Relaxed structures from a DFT study of interstitial Ni in ZnS (F-43m)

They can include metastable forms and reference structures, such as a clean host or a free molecule. Learned potentials proposed many of the starting structures, and made any amorphous part.

A periodic cell (NiS27Zn27, charge +1, net moment 1 μB), relaxed in HSE06:
55
Lattice="-8.0852 0 8.0852 0 8.0852 8.0852 -8.0852 8.0852 0" pbc="T T T"
Zn -0.022 0.023 0.027
Zn -2.64 2.629 0.036
Zn -5.366 5.392 0.081
Zn -2.639 0.028 2.642
Zn -0.03 2.63 2.643
Zn -5.376 2.698 2.691
Zn -8.064 5.38 2.696
Zn -2.688 5.372 2.692
Zn -5.378 8.062 2.693
S -4.03 4.028 4.034
S -6.723 6.719 4.036
S -9.425 9.408 4.049
Zn -5.38 0.094 5.379
Zn -8.07 2.697 5.386
Zn -2.687 2.698 5.379
Zn -10.689 5.384 5.393
Zn -5.378 5.38 5.381
Zn -0.071 5.393 5.367
Zn -8.066 8.063 5.384
Zn -2.689 8.063 5.382
Zn -5.371 10.668 5.374
S -6.726 4.03 6.729
S -9.416 6.734 6.747
S -4.031 6.72 6.728
S -12.105 9.434 6.739
S -6.737 9.409 6.739
S -9.422 12.112 6.73
Zn -5.383 2.697 8.07
Zn -8.072 5.378 8.071
Zn -2.691 5.381 8.065
Zn -10.764 8.093 8.083
Zn -5.382 8.065 8.067
Zn -8.076 10.778 8.077
S -9.421 4.026 9.426
S -12.094 6.734 9.435
S -6.745 6.736 9.415
S -14.799 9.409 9.423
S -9.419 9.431 9.422
S -4.045 9.406 9.43
S -12.113 12.111 9.419
S -6.729 12.11 9.429
S -9.421 14.794 9.425
Zn -5.392 5.387 10.685
Zn -8.082 8.093 10.765
Zn -10.766 10.778 10.766
S -9.429 6.735 12.1
S -12.098 9.405 12.104
S -6.738 9.436 12.107
S -14.828 12.086 12.105
S -9.418 12.11 12.117
S -12.125 14.809 12.126
Ni -13.462 13.416 13.474
S -9.418 9.409 14.806
S -12.102 12.084 14.838
S -14.811 14.818 14.818

A periodic cell (NiS27Zn27), relaxed in HSE06 with forces of up to 0.12 eV/Å left:
55
Lattice="-8.0852 0 8.0852 0 8.0852 8.0852 -8.0852 8.0852 0" pbc="T T T"
Zn -0.014 0.016 0.014
Zn -2.674 2.676 0.011
Zn -5.399 5.401 0.006
Zn -2.667 0.009 2.67
Zn -5.39 2.695 2.697
Zn -0.008 2.675 2.675
Zn -8.069 5.386 2.691
Zn -2.695 5.392 2.698
Zn -5.386 8.072 2.691
S -4.04 4.034 4.042
S -6.734 6.73 4.044
S -9.43 9.424 4.046
Zn -5.399 0.007 5.401
Zn -8.073 2.691 5.388
Zn -2.696 2.695 5.391
Zn -10.695 5.386 5.376
Zn -5.386 5.388 5.388
Zn -0.004 5.4 5.401
Zn -8.083 8.081 5.388
Zn -2.688 8.073 5.388
Zn -5.383 10.692 5.385
S -6.734 4.035 6.738
S -9.422 6.735 6.744
S -4.04 6.731 6.737
S -12.125 9.426 6.739
S -6.739 9.416 6.743
S -9.428 12.117 6.738
Zn -5.387 2.691 8.076
Zn -8.083 5.385 8.086
Zn -2.688 5.386 8.07
Zn -10.781 8.088 8.087
Zn -5.386 8.081 8.086
Zn -8.085 10.781 8.088
S -9.432 4.036 9.437
S -12.123 6.732 9.433
S -6.74 6.734 9.428
S -14.813 9.427 9.437
S -9.432 9.428 9.433
S -4.041 9.423 9.436
S -12.106 12.107 9.404
S -6.734 12.118 9.431
S -9.429 14.803 9.434
Zn -5.372 5.383 10.7
Zn -8.085 8.088 10.782
Zn -10.787 10.786 10.79
S -9.428 6.732 12.127
S -12.113 9.395 12.118
S -6.735 9.425 12.128
S -14.864 12.132 12.128
S -9.401 12.109 12.113
S -12.131 14.862 12.13
Ni -13.066 13.05 13.078
S -9.434 9.43 14.816
S -14.842 14.84 14.846
S -12.125 12.131 14.871

A periodic cell (NiS27Zn27, charge +3, net moment 3 μB), relaxed in HSE06 with forces of up to 0.11 eV/Å left:
55
Lattice="-8.0852 0 8.0852 0 8.0852 8.0852 -8.0852 8.0852 0" pbc="T T T"
Zn -0.077 0.073 0.08
Zn -2.636 2.645 0.067
Zn -5.392 5.382 0.174
Zn -2.62 0.077 2.62
Zn -0.07 2.642 2.633
Zn -5.388 2.709 2.713
Zn -8.075 5.398 2.712
Zn -2.714 5.391 2.717
Zn -5.395 8.081 2.712
S -6.732 6.726 4.045
S -4.052 4.036 4.053
S -9.425 9.428 4.065
Zn -5.396 0.161 5.397
Zn -8.072 2.708 5.392
Zn -2.712 2.71 5.389
Zn -10.612 5.382 5.394
Zn -5.394 5.397 5.397
Zn -0.175 5.38 5.394
Zn -8.069 8.075 5.388
Zn -2.709 8.08 5.397
Zn -5.394 10.632 5.394
S -6.734 4.028 6.737
S -4.043 6.727 6.737
S -9.418 6.75 6.76
S -12.108 9.437 6.758
S -6.757 9.406 6.758
S -9.457 12.093 6.765
Zn -5.39 2.707 8.073
Zn -8.066 5.395 8.065
Zn -2.71 5.397 8.076
Zn -10.777 8.096 8.099
Zn -5.389 8.076 8.07
Zn -8.093 10.777 8.097
S -9.431 4.065 9.432
S -6.759 6.749 9.418
S -14.81 9.434 9.443
S -9.433 9.419 9.434
S -4.063 9.429 9.427
S -12.106 12.095 9.418
S -9.434 14.797 9.437
S -12.112 6.745 9.458
S -6.76 12.096 9.461
Zn -5.396 5.38 10.612
Zn -8.096 8.098 10.775
Zn -10.774 10.772 10.774
S -9.453 6.747 12.114
S -12.113 9.408 12.117
S -6.756 9.437 12.111
S -9.416 12.094 12.108
S -12.115 14.811 12.114
S -14.794 12.15 12.168
Ni -13.466 13.545 13.468
S -9.44 9.433 14.813
S -12.161 12.15 14.796
S -14.827 14.791 14.831

A periodic cell (NiS27Zn27, charge +3, net moment 1 μB), relaxed in HSE06 with forces of up to 0.14 eV/Å left:
55
Lattice="-8.0852 0 8.0852 0 8.0852 8.0852 -8.0852 8.0852 0" pbc="T T T"
Zn -0.086 0.088 0.085
Zn -2.63 2.642 0.069
Zn -5.413 5.407 0.176
Zn -2.614 0.089 2.611
Zn -0.074 2.642 2.625
Zn -5.39 2.707 2.715
Zn -8.073 5.394 2.711
Zn -2.716 5.393 2.717
Zn -5.398 8.08 2.717
S -6.737 6.723 4.05
S -4.047 4.031 4.051
S -9.43 9.428 4.064
Zn -5.392 0.164 5.393
Zn -8.07 2.708 5.395
Zn -2.712 2.705 5.392
Zn -10.611 5.405 5.373
Zn -5.391 5.395 5.392
Zn -0.181 5.402 5.41
Zn -8.069 8.082 5.387
Zn -2.715 8.08 5.401
Zn -5.394 10.642 5.39
S -6.733 4.034 6.736
S -4.046 6.721 6.739
S -9.41 6.752 6.759
S -12.105 9.438 6.765
S -6.754 9.412 6.76
S -9.459 12.091 6.765
Zn -5.394 2.706 8.072
Zn -8.069 5.391 8.068
Zn -2.708 5.394 8.076
Zn -10.77 8.099 8.1
Zn -5.384 8.081 8.07
Zn -8.098 10.776 8.101
S -9.435 4.067 9.436
S -6.758 6.753 9.409
S -14.805 9.427 9.44
S -9.435 9.421 9.437
S -4.064 9.429 9.434
S -12.105 12.091 9.409
S -9.431 14.796 9.438
S -12.11 6.753 9.46
S -6.76 12.092 9.461
Zn -5.374 5.402 10.603
Zn -8.099 8.1 10.77
Zn -10.77 10.777 10.772
S -9.459 6.755 12.111
S -12.11 9.411 12.114
S -6.763 9.438 12.107
S -14.823 12.149 12.132
S -9.408 12.093 12.11
S -12.157 14.79 12.154
Ni -13.474 13.452 13.481
S -9.435 9.427 14.806
S -12.118 12.135 14.84
S -14.802 14.789 14.797

A periodic cell (NiS27Zn27, charge +3, net moment 3 μB), relaxed in DD-RSH-CAM:
55
Lattice="-8.0852 0 8.0852 0 8.0852 8.0852 -8.0852 8.0852 0" pbc="T T T"
Zn -0.068 0.065 0.072
Zn -2.642 2.647 0.061
Zn -5.398 5.386 0.182
Zn -2.625 0.073 2.624
Zn -0.062 2.646 2.642
Zn -5.387 2.708 2.708
Zn -8.078 5.4 2.709
Zn -2.711 5.388 2.715
Zn -5.399 8.085 2.709
S -6.733 6.726 4.045
S -4.052 4.036 4.054
S -9.428 9.428 4.062
Zn -5.398 0.182 5.399
Zn -8.077 2.707 5.393
Zn -2.707 2.708 5.388
Zn -10.604 5.384 5.39
Zn -5.394 5.399 5.397
Zn -0.181 5.383 5.399
Zn -8.073 8.079 5.385
Zn -2.706 8.085 5.401
Zn -5.394 10.623 5.394
S -6.734 4.027 6.737
S -4.042 6.727 6.737
S -9.415 6.754 6.762
S -12.103 9.444 6.763
S -6.761 9.404 6.761
S -9.458 12.092 6.769
Zn -5.391 2.705 8.078
Zn -8.068 5.393 8.067
Zn -2.705 5.399 8.079
Zn -10.777 8.096 8.1
Zn -5.385 8.08 8.072
Zn -8.095 10.776 8.099
S -9.43 4.061 9.432
S -6.761 6.753 9.413
S -14.813 9.434 9.441
S -9.433 9.416 9.434
S -4.061 9.428 9.428
S -12.102 12.094 9.415
S -9.434 14.802 9.437
S -12.11 6.748 9.463
S -6.765 12.095 9.462
Zn -5.393 5.381 10.602
Zn -8.097 8.098 10.774
Zn -10.773 10.771 10.772
S -9.456 6.75 12.112
S -12.11 9.405 12.114
S -6.762 9.445 12.105
S -14.815 12.133 12.147
S -9.415 12.093 12.104
S -12.118 14.823 12.116
Ni -13.465 13.514 13.467
S -9.437 9.433 14.816
S -12.143 12.132 14.818
S -14.825 14.801 14.827

A periodic cell (NiS27Zn27, charge +2, net moment 2 μB), relaxed in DD-RSH-CAM with forces of up to 0.13 eV/Å left:
55
Lattice="-8.0852 0 8.0852 0 8.0852 8.0852 -8.0852 8.0852 0" pbc="T T T"
Zn -0.083 0.083 0.085
Zn -2.629 2.634 0.072
Zn -5.406 5.41 0.188
Zn -2.614 0.082 2.616
Zn -0.072 2.634 2.628
Zn -5.388 2.708 2.713
Zn -8.071 5.391 2.717
Zn -2.715 5.385 2.716
Zn -5.396 8.075 2.719
S -4.048 4.039 4.05
S -6.732 6.727 4.049
S -9.43 9.429 4.069
Zn -5.393 0.173 5.391
Zn -8.072 2.706 5.395
Zn -2.714 2.708 5.391
Zn -10.597 5.412 5.38
Zn -5.392 5.387 5.397
Zn -0.187 5.406 5.401
Zn -8.065 8.072 5.387
Zn -2.717 8.076 5.398
Zn -5.397 10.607 5.39
S -6.737 4.034 6.738
S -4.044 6.73 6.737
S -9.409 6.763 6.767
S -12.105 9.441 6.764
S -6.763 9.415 6.763
S -9.45 12.098 6.76
Zn -5.393 2.707 8.071
Zn -8.066 5.388 8.068
Zn -2.714 5.388 8.07
Zn -10.772 8.094 8.101
Zn -5.387 8.074 8.064
Zn -8.098 10.772 8.101
S -9.431 4.065 9.434
S -6.764 6.765 9.41
S -14.802 9.43 9.438
S -9.433 9.427 9.434
S -4.064 9.425 9.434
S -12.109 12.098 9.421
S -9.435 14.791 9.435
S -12.106 6.76 9.463
S -6.759 12.101 9.456
Zn -5.384 5.407 10.597
Zn -8.101 8.096 10.771
Zn -10.769 10.769 10.77
S -9.461 6.762 12.107
S -12.108 9.417 12.11
S -6.763 9.443 12.105
S -14.83 12.129 12.124
S -9.418 12.099 12.111
S -12.14 14.809 12.137
Ni -13.471 13.446 13.483
S -9.436 9.429 14.807
S -12.114 12.123 14.839
S -14.818 14.808 14.815

A periodic cell (NiS27Zn27, charge +1, net moment 1 μB), relaxed in DD-RSH-CAM:
55
Lattice="-8.0852 0 8.0852 0 8.0852 8.0852 -8.0852 8.0852 0" pbc="T T T"
Zn -0.017 0.021 0.022
Zn -2.637 2.628 0.026
Zn -5.371 5.386 0.08
Zn -2.637 0.024 2.64
Zn -0.022 2.628 2.64
Zn -5.381 2.696 2.693
Zn -8.066 5.38 2.7
Zn -2.687 5.377 2.692
Zn -5.377 8.062 2.697
S -4.026 4.026 4.029
S -6.722 6.72 4.04
S -9.427 9.417 4.046
Zn -5.38 0.098 5.381
Zn -8.069 2.702 5.383
Zn -2.689 2.696 5.383
Zn -10.68 5.394 5.394
Zn -5.375 5.373 5.377
Zn -0.074 5.386 5.374
Zn -8.07 8.065 5.376
Zn -2.693 8.062 5.381
Zn -5.383 10.65 5.385
S -6.726 4.035 6.729
S -4.037 6.72 6.726
S -12.104 9.434 6.748
S -6.745 9.398 6.748
S -9.427 12.112 6.739
S -9.411 6.739 6.751
Zn -5.381 2.701 8.071
Zn -8.074 5.37 8.075
Zn -2.696 5.382 8.068
Zn -10.766 8.089 8.089
Zn -5.373 8.065 8.073
Zn -8.079 10.776 8.082
S -9.425 4.025 9.429
S -12.102 6.734 9.434
S -6.749 6.74 9.412
S -14.788 9.408 9.417
S -9.423 9.434 9.424
S -4.042 9.417 9.432
S -12.112 12.111 9.423
S -6.735 12.112 9.432
S -9.413 14.789 9.418
Zn -5.392 5.393 10.677
Zn -8.089 8.091 10.765
Zn -10.772 10.776 10.773
S -9.427 6.735 12.107
S -12.102 9.406 12.108
S -6.746 9.433 12.108
S -14.831 12.083 12.1
S -9.424 12.111 12.117
S -12.109 14.831 12.109
Ni -13.447 13.415 13.455
S -9.412 9.408 14.792
S -12.097 12.082 14.838
S -14.808 14.819 14.814

A periodic cell (NiS27Zn27), relaxed in DD-RSH-CAM:
55
Lattice="-8.0852 0 8.0852 0 8.0852 8.0852 -8.0852 8.0852 0" pbc="T T T"
Zn -0.009 0.014 0.012
Zn -2.676 2.678 0.01
Zn -5.392 5.394 0.004
Zn -2.672 0.008 2.675
Zn -5.384 2.693 2.696
Zn -0.007 2.677 2.679
Zn -8.072 5.385 2.687
Zn -2.693 5.388 2.695
Zn -5.387 8.073 2.69
S -4.04 4.038 4.045
S -6.735 6.728 4.041
S -9.428 9.423 4.045
Zn -5.393 0.006 5.392
Zn -8.073 2.689 5.391
Zn -2.693 2.693 5.387
Zn -10.704 5.392 5.386
Zn -5.388 5.388 5.391
Zn -0.001 5.394 5.392
Zn -8.081 8.082 5.387
Zn -2.689 8.074 5.39
Zn -5.389 10.7 5.391
S -6.735 4.036 6.74
S -9.419 6.744 6.75
S -4.037 6.727 6.739
S -12.121 9.425 6.736
S -9.428 12.119 6.732
S -6.747 9.416 6.752
Zn -5.386 2.688 8.075
Zn -8.085 5.384 8.087
Zn -10.782 8.088 8.091
Zn -5.383 8.082 8.085
Zn -8.089 10.784 8.091
Zn -10.77 13.468 8.075
S -9.429 4.034 9.434
S -12.123 6.731 9.436
S -6.745 6.742 9.421
S -14.814 9.429 9.436
S -9.431 9.428 9.438
S -4.039 9.424 9.432
S -12.118 12.113 9.411
S -6.731 12.117 9.433
S -9.429 14.81 9.432
Zn -5.384 5.392 10.709
Zn -8.087 8.085 10.785
Zn -10.786 10.789 10.788
S -9.433 6.731 12.128
S -12.115 9.404 12.117
S -6.736 9.428 12.125
S -14.858 12.118 12.118
S -9.406 12.112 12.119
S -12.118 14.857 12.12
Ni -13.067 13.05 13.079
S -9.432 9.427 14.819
S -14.838 14.838 14.84
S -12.116 12.117 14.865

A periodic cell (NiS27Zn27, charge +3, net moment 1 μB), relaxed in DD-RSH-CAM:
55
Lattice="-8.0852 0 8.0852 0 8.0852 8.0852 -8.0852 8.0852 0" pbc="T T T"
Zn -0.07 0.065 0.071
Zn -2.638 2.646 0.062
Zn -5.411 5.409 0.188
Zn -2.629 0.065 2.63
Zn -0.06 2.648 2.64
Zn -5.388 2.709 2.708
Zn -8.076 5.397 2.71
Zn -2.715 5.389 2.713
Zn -5.4 8.086 2.712
S -6.734 6.727 4.049
S -4.048 4.031 4.051
S -9.431 9.429 4.058
Zn -5.394 0.174 5.391
Zn -8.077 2.708 5.395
Zn -2.707 2.706 5.393
Zn -10.597 5.409 5.375
Zn -5.391 5.398 5.395
Zn -0.187 5.403 5.404
Zn -8.073 8.085 5.385
Zn -2.71 8.086 5.401
Zn -5.397 10.612 5.388
S -6.734 4.029 6.737
S -4.044 6.727 6.739
S -9.409 6.754 6.762
S -12.107 9.44 6.762
S -6.757 9.407 6.76
S -9.451 12.097 6.764
Zn -5.392 2.706 8.078
Zn -8.071 5.389 8.07
Zn -2.707 5.395 8.078
Zn -10.775 8.098 8.096
Zn -5.383 8.085 8.074
Zn -8.096 10.776 8.099
S -9.433 4.057 9.436
S -6.762 6.754 9.408
S -14.812 9.43 9.439
S -9.433 9.416 9.436
S -4.056 9.427 9.434
S -12.105 12.097 9.419
S -9.434 14.798 9.436
S -12.109 6.753 9.462
S -6.762 12.097 9.456
Zn -5.381 5.404 10.597
Zn -8.095 8.098 10.775
Zn -10.771 10.775 10.773
S -9.462 6.753 12.108
S -12.11 9.408 12.113
S -6.762 9.445 12.107
S -14.823 12.137 12.131
S -9.416 12.097 12.108
S -12.145 14.804 12.139
Ni -13.469 13.453 13.485
S -9.436 9.428 14.815
S -12.12 12.126 14.835
S -14.815 14.804 14.81
